Crystal, Symmetry, Method, Volume [Å³/atom], expt.
hexagonal ordered PbS0.25Se0.75, "P-6m2, #187", DFT (r2SCAN), 35.1, -
tetragonal Cd, "I4/mmm, #139", PET-MAD-S 1.6 (machine-learned potential), 22.3, Cd (P63/mmc): volume 21.59 Å³/atom (diffraction)